First-principles data

| compound | space group | functional | volume [Å³/atom] | expt. |
|---|---|---|---|---|
| gallium nitride | P6₃/mmc, no. 194 | GFN1-xTB (tight binding) | 11.3 | GaN (P63mc): volume = 11.52 Å³/atom (diffraction) |